Task: estimate the HSE06 result for KCu4S3 (space group P4/mmm).
Answer: computed band gap 0.00 eV
When it is measured, the band gap is 0 eV (metallic, no gap).

Q: What does LDA give for Hg2Zn3S2Te3 (space group Imm2) (remark: doubtful: the gap is so narrow that the bands may be crossed or inverted)?
A: The computed band gap is 0.02 eV.

Task: estimate the r2SCAN result for Cu2CrGaO4 (space group C2/m).
Answer: computed band gap 1.64 eV
In the lab, CuGa0.5Cr0.5O2 (alloy, rhombohedral delafossite, R-3m) shows an optical gap of 3.13 eV (film, 300 K, UV-Vis transmittance).

Q: What does HSE06 give for InAl2P3 (space group Pmn21) (on the lattice of InAl2As3)?
A: The computed band gap is 2.04 eV.

Q: What does HSE06 give for In2AlGaB2N6 (space group P1) (at 4.5 GPa)?
A: The computed band gap is 2.91 eV.

Q: What does PBE0 give for KBrCl2 (space group R-3m)?
A: The computed band gap is 4.39 eV.

Task: estimate the PBEsol result for ordered Ga0.25Al0.75N (space group R3m) (-2% biaxial strain in the (0001) plane).
Answer: computed band gap 2.74 eV
Measurements on Ga0.25Al0.75N (alloy, wurtzite, P63mc) find a band gap of 5.25 eV (film, 300 K, deep-UV photoluminescence).

Task: estimate the rMS-RPBEl result for SrAg2Au (space group R3m).
Answer: computed band gap 0.00 eV

Task: estimate the HSE06 result for CuGaSeTe (space group I212121) (+2.4% biaxial strain in the (100) plane).
Answer: computed band gap 1.04 eV
In experiments on CuGaSeTe (I-42d), the band gap is 1.4 eV (film, optical transmittance and reflectance).

Task: estimate the HSE06 result for RaPdBr6 (space group R-3m) (on the lattice of RaPdCl6).
Answer: computed band gap 0.61 eV

Q: What does WC give for InAlPSb (space group Pmm2)?
A: The computed band gap is 0.23 eV.

Q: What does HSE06 give for GeSi5C6 (space group C222) (on the lattice of SnSi5C6)?
A: The computed band gap is 2.34 eV.

Task: estimate the HSE06 result for Ca2Rh3Ni (space group R-3m) (+2% uniaxial strain along [1-100]).
Answer: computed band gap 0.00 eV

Task: estimate the optB88-vdW result for TeI3 (space group Cm) (on the lattice of TeBr3).
Answer: computed band gap 0.60 eV

Task: estimate the HISS result for Ta2W3Ru4 (space group P-3m1).
Answer: computed band gap 0.00 eV

Q: What does LDA give for ordered SnSe0.5Te0.5 (space group Pmmn)?
A: The computed band gap is 0.00 eV.

Task: estimate the HSE06 result for ZrHfMo (space group P3m1).
Answer: computed band gap 0.00 eV

Task: estimate the SCAN0 result for HgTl2PbBr4 (space group C2/m) (-2.25% biaxial strain in the (010) plane).
Answer: computed band gap 3.37 eV

Q: What does GW (G0W0 from HSE06) give for ScAlN2 (space group P-3m1)?
A: The computed band gap is 1.55 eV.

Task: estimate the r2SCAN0 result for InGa2Al3As4Sb2 (space group Cm).
Answer: computed band gap 1.73 eV

Q: What does r2SCAN give for In2AlBAs4 (space group Amm2) (+1.5% biaxial strain in the (001) plane)?
A: The computed band gap is 0.00 eV.

Task: estimate the SCAN result for NbNi4Al5 (space group P4/mmm).
Answer: computed band gap 0.00 eV

Task: estimate the HSE06 result for perovskite KZnF3 (space group Pm-3m) (+3% biaxial strain in the (001) plane, other dimensions held).
Answer: computed band gap 6.00 eV

Q: What does HSE06+D3(BJ) give for InPbS3 (space group P-31m)?
A: The computed band gap is 0.56 eV.

Task: estimate the HSE06 result for Sc2SbSe (space group P-6m2).
Answer: computed band gap 0.00 eV

Q: What does HSE06 give for PoGa2S4 (space group I4/m) (+1.2% biaxial strain in the (001) plane)?
A: The computed band gap is 2.55 eV.

Q: What does B3PW91 give for orthorhombic Ga2Se3 (space group Imm2)?
A: The computed band gap is 1.88 eV.
Experimentally, Ga2Se3 (phase not stated) has a band gap of 1.9 eV.

Task: estimate the AM05+U+SOC result for CoPt3O6 (space group Cmmm) (remark: not the ground state).
Answer: computed band gap 0.25 eV

Task: estimate the WC result for CsRbNa2Ti2O6 (space group Amm2) (+1.2% uniaxial strain along [100]).
Answer: computed band gap 3.53 eV

Q: What does PBEsol+DMFT give for NbWSSe3 (space group P3m1) (at 4 GPa)?
A: The computed band gap is 0.00 eV.

Q: What does LDA give for Ti4GaSiC2 (space group P-6m2)?
A: The computed band gap is 0.00 eV.

Task: estimate the PBEsol result for Mo3Cu (space group Immm).
Answer: computed band gap 0.00 eV